First-principles data

* IrN2 in P2_1/c, monoclinic, -2.4% biaxial strain in the (010) plane: r2SCAN+D3(BJ)-ATM mean atomic volume 9 Å³ per atom
* GaHg2CuSe4 in I-4, tetragonal: ωB97X mean atomic volume 26 Å³ per atom
* GaAuSe2 in P4_2/m, tetragonal, -1% biaxial strain in the (110) plane: HSE mean atomic volume 34 Å³ per atom
* Al4CuNbTi2 in Pmmm, orthorhombic: r²SCAN mean atomic volume 15 Å³ per atom
* In3GaP3As in Pm, at 2 GPa: N12-SX mean atomic volume 24 Å³ per atom
* AlGaN2 in Pmn2_1, orthorhombic: r²SCAN mean atomic volume 11 Å³ per atom
* IrTa in P4/mmm, tetragonal: r²SCAN mean atomic volume 16 Å³ per atom; vs observed: IrTa (Pmma): volume 15.47 Å³/atom (diffraction)
* ZnHgMg2S4 in R3m, rhombohedral: r²SCAN mean atomic volume 23 Å³ per atom
* Nb3MoRu2 in Cmmm: PET-MAD-S 1.6 (machine-learned potential) mean atomic volume 16 Å³ per atom
* KCs2At3 in P-3m1, trigonal: PET-MAD-S 1.6 (machine-learned potential) (remark: doubtful: it relaxed to a cell whose proportions differ from the given one's by over 8%) mean atomic volume 59 Å³ per atom
* Hf2ZrN2 in R3m: r²SCAN mean atomic volume 14 Å³ per atom
* MoSiGe in P3212: LAK mean atomic volume 14 Å³ per atom
* WSi2 in Fddd, orthorhombic: TM mean atomic volume 13 Å³ per atom; vs observed: WSi2 (I4/mmm): volume 13.48 Å³/atom (diffraction)
* ZnTi2N MAX phase, +1% biaxial strain in the (0001) plane: TM mean atomic volume 13 Å³ per atom
* Au2MgGeS4 in I-4, tetragonal: GGA-PBEsol mean atomic volume 22 Å³ per atom
* NbHfSc2Ge2 in P-4m2, tetragonal: GGA-PBEsol mean atomic volume 19 Å³ per atom
* Ag3Si in Pmm2, orthorhombic: GGA-PBEsol mean atomic volume 16 Å³ per atom
* Na3HF2 in P-3m1, trigonal: B1WC mean atomic volume 13 Å³ per atom
* Mg6SO3Se2 in P1, triclinic, +2% biaxial strain in the (100) plane: SevenNet-0 (machine-learned potential) mean atomic volume 19 Å³ per atom
* In3Al3P5Sb in Cm: r2SCAN+D4 mean atomic volume 24 Å³ per atom
* Ba4TeSe3 in R-3m, rhombohedral: r2SCAN+D4 mean atomic volume 38 Å³ per atom
* B2AsP in P-4m2, tetragonal: LAK mean atomic volume 13 Å³ per atom
* Sc3NiAl5 in P-62m: r²SCAN mean atomic volume 18 Å³ per atom
* SnCa6O8 in Fm-3m, cubic: DFT-LDA mean atomic volume 14 Å³ per atom